{"formula": "molybdomenite (PbSeO₃)", "case": "(001)-oriented surface, 6.4 Å film", "xc": "DFT (PBE)", "computed minimum vertical band gap [eV]": 3.838, "measured": "bulk PbSeO3 (P21/m): band gap = 3.17 eV"}
{"formula": "Ti3W3Al2C4", "sg": "P-3m1", "case": "Fe substituting for Al, 16.7% Fe", "xc": "DFT (r2SCAN)", "electronic DOS in a window of about ±0.4 eV centered on the Fermi energy [states/eV per atom]": 0.337, "spin polarization near the Fermi level [%]": -5.07, "net spin magnetization integrated over the cell [Bohr magnetons]": 3.517, "largest local magnetic moment (spin contribution) [Bohr magnetons]": 3.104}
{"formula": "hexagonal WMoS₂Te₂", "sg": "P6̄m2", "case": "P at the Te position, 1 in 8", "xc": "SevenNet-l3i5 (machine-learned potential)", "remark": "doubtful: it includes the strain energy of another functional's geometry", "substitution energy [eV]": -0.46}
{"formula": "cubic CaTiO3", "sg": "Pm-3m", "xc": "PET-OMat-S (machine-learned potential)", "incompressibility [GPa]": 173, "measured": "CaTiO3 (Pnma): bulk modulus = 179 GPa"}
{"formula": "tetragonal NbW₂(001) surface", "sg": "I4/mmm", "case": "4.8 Å film", "xc": "DFT (PBE)", "E_vac − EF [eV]": 3.93}
{"formula": "AlB2-type YB2", "sg": "P6/mmm", "case": "neutral Y vacancy, 24-atom cell, Y-rich", "xc": "DFT (PBE)", "defect formation enthalpy ΔHf [eV]": 4.62}
{"formula": "monoclinic Ga₄TeSe₃", "sg": "P2/m", "case": "atomically thin sheet, 1 layer", "xc": "PBE+rVV10L", "remark": "doubtful", "valence band maximum below the vacuum level [eV]": 5.41}
{"formula": "β-Si₃N₄", "case": "neutral interstitial H, 42-atom cell", "xc": "DFT-LDA", "remark": "doubtful", "net spin magnetization integrated over the cell [Bohr magnetons]": 0.207, "largest local magnetic moment (spin contribution) [Bohr magnetons]": 0.007}
{"formula": "rock-salt YSb", "sg": "Fm-3m", "case": "(001) surface, 15.5 Å film", "xc": "revPBE", "remark": "doubtful: it includes the strain energy of another functional's geometry", "surface formation energy [J m⁻²]": 0.46}
{"formula": "orthorhombic Sb₂Se₃", "sg": "Pnma", "xc": "DFT-LDA", "computed largest energy gap near the Fermi level [eV]": 0.732, "computed highest occupied to lowest unoccupied eigenvalue gap [eV]": 0.732, "measured": "band gap = 1.2 eV (orthorhombic, 0 K, approximate)"}
{"formula": "Cd6ZnS7", "sg": "R3", "case": "neutral S vacancy (site 3 of 3), 28-atom cell", "xc": "DFT (PBEsol)", "mean outward displacement of first-shell atoms from the defect site [Å]": -0.249, "max. displacement of host atoms [Å]": 0.560}
{"formula": "monoclinic In₄Te₂SeS", "sg": "Pm", "xc": "PBE+D3(BJ)", "enthalpy of formation [eV atom⁻¹]": -0.38}
{"formula": "Al2PSb", "sg": "P-4m2", "case": "neutral Cu interstitial, 32-atom cell, from the pure elements", "xc": "DFT-LDA", "remark": "doubtful: it includes the strain energy of another functional's geometry", "defect formation enthalpy ΔHf [eV]": 1.64}
{"formula": "orthorhombic GaAl₂As₃", "sg": "Imm2", "xc": "DFT (PBEsol)", "enthalpy of formation [eV atom⁻¹]": -0.39}
{"formula": "hexagonal GeO₂", "xc": "MACE-MPA-0 (machine-learned potential)", "second-order elastic constant C44 [GPa]": 32.00, "Hill-averaged Poisson ratio": 0.239, "longitudinal sound velocity vl (polycrystalline) [km/s]": 4.342, "polycrystalline shear wave velocity [km/s]": 2.544, "Debye temperature from elastic wave velocities [K]": 345.5, "measured": "C44 = 38.6 GPa (single crystal, Brillouin scattering), longitudinal speed of sound = 4.1 km/s (α-quartz, polycrystal), transverse speed of sound = 2.55 km/s (α-quartz, polycrystal); GeO2 (amorphous): Poisson's ratio = 0.192; GeO2 (rutile, P42/mnm): Debye temperature = 773.3 K (293 K, from elastic constants, Hill average of single-crystal elastic constants, ultrasonic pulse)"}
{"formula": "cubic Hf₃TiN₄", "sg": "Pm3̄m", "case": "neutral antisite Ti on the Hf sublattice, 32-atom cell", "xc": "DFT (PBEsol)", "electronic DOS in a window of about ±0.4 eV centered on the Fermi energy [states/eV per atom]": 0.359}
{"formula": "Cd4SnSiO8", "sg": "F-43m", "xc": "BLYP", "enthalpy of formation [eV atom⁻¹]": -1.48}
{"formula": "BiSbSe2Te", "sg": "C2/m", "case": "sheet, 1 layer", "xc": "vdW-DF-cx", "valence band maximum below the vacuum level [eV]": 5.74}
{"formula": "zincblende AlAs(110) surface", "sg": "F4̄3m", "case": "12.0 Å film", "xc": "DFT (r2SCAN)", "average nearest-neighbor distance [Å]": 2.436, "slab thickness between the outermost nuclei [Å]": 10.47, "shortest interatomic distance d_min [Å]": 2.417}
{"formula": "TaNbN", "sg": "P3m1", "case": "(11-20) surface, 7.7 Å film", "xc": "DFT (PBE)", "E_vac − EF [eV]": 3.62}
{"formula": "monoclinic Si₅GeN₈", "sg": "Pm", "case": "neutral N vacancy (site 8 of 8), 28-atom cell, from the pure elements", "xc": "DFT (r2SCAN)", "remark": "doubtful: it includes the strain energy of another functional's geometry", "defect formation enthalpy ΔHf [eV]": 6.24}
{"formula": "trigonal TiMo₃CN₃", "sg": "P3m1", "case": "W at the Mo position (site 1 of 3), 16.7% W", "xc": "DFT (r2SCAN)", "electronic DOS in a window of about ±0.4 eV centered on the Fermi energy [states/eV per atom]": 0.477}
{"formula": "tetragonal SiGe", "sg": "I4̄m2", "case": "B at the Si position (next to 2 Ge and 2 Si), 1 in 15", "xc": "DFT-LDA", "computed largest energy gap near the Fermi level [eV]": 0.345, "computed highest occupied to lowest unoccupied eigenvalue gap [eV]": 0.000, "measured": "Si0.5Ge0.5 (alloy, amorphous): optical gap = 1.45 eV (film, hydrogenated a-Si,Ge:H, about 50 at.% Ge, glow discharge, Tauc plot)"}
{"formula": "monoclinic MnFe₆", "sg": "C2/m", "xc": "MEAM (force field)", "Voigt–Reuss–Hill shear modulus [GPa]": 43.06, "polycrystalline Young's modulus (Hill) [GPa]": 118.8, "Hill-averaged Poisson ratio": 0.379, "longitudinal sound velocity vl (polycrystalline) [km/s]": 5.325, "polycrystalline shear wave velocity [km/s]": 2.350, "Debye temperature from elastic wave velocities [K]": 346.2}
{"formula": "gamma-TaNO(001) surface", "case": "12.8 Å film", "xc": "DFT (PBE)", "remark": "doubtful: it includes the strain energy of another functional's geometry", "surface formation energy [J m⁻²]": 1.11}
{"formula": "trigonal HfTi₂N₃", "sg": "P3̄m1", "case": "vanadium at the Ti position, 1 in 8", "xc": "PET-OMat-S (machine-learned potential)", "substitution energy [eV]": 1.55}
{"formula": "tetragonal InBiGaAlSb₄(100) surface", "sg": "I4̄", "case": "9.6 Å film", "xc": "DFT (r2SCAN)", "remark": "doubtful: it includes the strain energy of another functional's geometry", "surface formation energy [J m⁻²]": 0.42}
{"formula": "monoclinic HfZrSe₂Te₂", "sg": "P2/m", "case": "atomically thin sheet, 2 layers", "xc": "PBE+D3(BJ)", "cleavage energy [J m⁻²]": 0.49}
{"formula": "hexagonal VReB₄", "sg": "P6̄m2", "case": "neutral Re vacancy, 24-atom cell, from the pure elements", "xc": "MACE-MPA-0 (machine-learned potential)", "defect formation enthalpy ΔHf [eV]": 3.90}
{"formula": "tetragonal Li₃SbO₄", "sg": "I4/mmm", "xc": "DFT-LDA", "computed minimum vertical band gap [eV]": 2.101}
{"formula": "monoclinic GaNbO₄(100) surface", "sg": "C2/m", "case": "6.0 Å film", "xc": "RPBE", "valence band maximum below the vacuum level [eV]": 7.37}
{"formula": "TiMoCoAl5", "sg": "P4/mmm", "case": "neutral Ti vacancy, 32-atom cell, from the pure elements", "xc": "DFT (PBE)", "defect formation enthalpy ΔHf [eV]": 2.17}